First-principles data

Formula, Space group, Case, Method, Remark, Result, observed
tetragonal MoCo2Pt, #139, P = 10 GPa, DFT-LDA, -, density of states N(E) averaged over approximately E_F ± 0.4 eV 1.210 states/eV per atom; largest local spin magnetic moment μ_spin 0.349 Bohr magnetons, -
W3TaS2Se4Te2, P3m1, P3m1 order with 8% unlike pairs, mBEEF, -, density of states N(E) averaged over approximately E_F ± 0.4 eV 0.195 states/eV per atom, -
AgNi3Cu2, P-3m1, on the lattice of CoNi3Cu2, HSEsol, -, density of states N(E) averaged over approximately E_F ± 0.4 eV 0.233 states/eV per atom; spin polarization near the Fermi level 2.05 %; largest local spin magnetic moment μ_spin 0.859 Bohr magnetons, -
cubic MnF3, #221, "AFM, alternating (001) planes", r2SCAN meta-GGA, -, density of states N(E) averaged over approximately E_F ± 0.4 eV 0.198 states/eV per atom; largest local spin magnetic moment μ_spin 3.411 Bohr magnetons, "MnF3 (monoclinic, C2/c): ordered moment = 4 μB (for Mn, neutron diffraction)"
Zn4InPbSi2As8, Amm2, -, GAM, -, density of states N(E) averaged over approximately E_F ± 0.4 eV 0.363 states/eV per atom, -
WO2, Pbcn, -, SCAN+rVV10, -, density of states N(E) averaged over approximately E_F ± 0.4 eV 0.246 states/eV per atom, -
trigonal Mn3Si2Te6, #163, -, GGA-PBEsol, not the ground state, density of states N(E) averaged over approximately E_F ± 0.4 eV 0.573 states/eV per atom; spin polarization near the Fermi level -12.57 %; largest local spin magnetic moment μ_spin 3.858 Bohr magnetons, "ordered moment = 4.2 μB (single crystal, for Mn, 4 K, single-crystal neutron diffraction)"
Ti6NbAl5, P2/m, -, r2SCAN meta-GGA, -, density of states N(E) averaged over approximately E_F ± 0.4 eV 0.770 states/eV per atom, -